DFT results

According to LDA, Nb2NiAl8 (space group P4/mmm, No. 123) has a volume of 15 Å³/atom. According to MACE-MPA-0 (machine-learned potential), Ba2NaO3 (space group Immm, No. 71) has a bulk modulus of 49 GPa. At the r²SCAN level, NiCuSn4 (space group P4/mmm, No. 123) (under +1.2% shear between [110] and [001]) shows a lowest optical phonon at the zone centre (negative if imaginary) of 64.07 cm⁻¹. According to PBEsol, TiVNb2O8 (space group Immm, No. 71) has a formation energy of -2.7 eV/atom. According to r2SCAN+rVV10, NiCu2 (space group C2/m, No. 12) (keeping the PtCu2 lattice) (remark: doubtful: the average over energy may be far from the value at the Fermi level itself, and can even change the other way) has a density of states within about 0.2 eV of the Fermi level of 0.860 states/eV per atom. According to PBEsol, HfCuSn (space group F-43m) has a formation energy of -0.2 eV/atom. According to PBEsol, Al2S3 (space group R-3c, No. 167) (external pressure of 4 GPa) has a lowest optical phonon at the zone centre (negative if imaginary) of 171.0 cm⁻¹. At the r²SCAN level, VNbMoP3 (space group R3, No. 146) shows a density of 6.301 g/cm³, a mean distance to the nearest neighbour of 2.445 Å, a lattice constant a of 5.618 Å, a lattice constant c of 9.623 Å and a mean distance from the V site to its 6 nearest neighbours of 2.448 Å. According to PBEsol, VNbMo4 (space group P-3m1, No. 164) has a bulk modulus of 251 GPa. At the r²SCAN level, Co4HfNbSi4 (space group Cmmm) (remark: without LO-TO splitting) shows a highest zone-center phonon of 547 cm-1. At the r²SCAN level, VCo3Se4 (space group P-43m, No. 215) shows a lowest optical phonon at the zone centre (negative if imaginary) of 87.95 cm⁻¹. According to PBEsol, InSbSe4 (space group C2/m, No. 12) has a lowest optical phonon at the zone centre (negative if imaginary) of 52.39 cm⁻¹. According to r2SCAN0, HgCdSe2 (space group Pmc21, No. 26) has a theoretical band gap of 1.5 eV. According to SevenNet-l3i5 (machine-learned potential), BaHBrCl (space group Pm, No. 6) (external pressure of 1 GPa) has a lowest optical phonon at the zone centre (negative if imaginary) of 40.48 cm⁻¹. According to MACE-MPA-0 (machine-learned potential), MgYNO (space group P4/mmm, No. 123) has an elastic constant C44 of 115.8 GPa, a Poisson's ratio (Hill average) of 0.205, a longitudinal speed of sound in a polycrystal of 8.121 km/s, a transverse speed of sound in a polycrystal of 4.948 km/s and an elastic Debye temperature of 696.9 K. At the MACE-MPA-0+D3(BJ) (machine-learned potential) level, Se4O9 (space group R-3) (-3% biaxial strain in the (0001) plane) shows a lowest optical phonon at the zone centre (negative if imaginary) of 68.76 cm⁻¹. According to r²SCAN, SrAg3Ga2 (space group P6/mmm, No. 191) (keeping the SrPt3Ga2 lattice) (remark: doubtful) has a Drude plasma energy (in the basal plane) of 4.868 eV. At the r²SCAN level, AgHfSb (space group P4/nmm, No. 129) shows a density of 9.726 g/cm³, a mean distance to the nearest neighbour of 2.896 Å, a lattice constant a of 4.548 Å, a lattice constant c of 6.737 Å and a mean distance from the Ag site to its 9 nearest neighbours of 3.090 Å. At the HSE06 level, BaPbZr2O6 (space group Imm2, No. 44) shows a theoretical band gap of 4.8 eV. According to r²SCAN, Ga4NPAs2 (space group Pm, No. 6) (remark: doubtful) has a lowest optical phonon at the zone centre (negative if imaginary) of 70.79 cm⁻¹. According to rSCAN, AuYO2 (space group P63/mmc) has a density of states within about 0.2 eV of the Fermi level of 0.112 states/eV per atom. According to N12-SX, Y2AlInO6 (space group Cm, No. 8) ((100) plane strained biaxially by -2%) has a theoretical band gap of 4.7 eV. At the BEEF-vdW level, CaCu (space group Cmcm, No. 63) (keeping the SrCu lattice) shows a density of states within about 0.2 eV of the Fermi level of 0.587 states/eV per atom and a mean Fermi velocity of 5.284 10⁵ m/s. In the lab, unstrained PdP2O6 (Pmna) shows a volume of 13.41 Å³/atom (diffraction). At the MACE-MPA-0 (machine-learned potential) level, PdP2O6 (space group Pmna) (+3% uniaxial strain along [100]) shows a volume of 15 Å³/atom.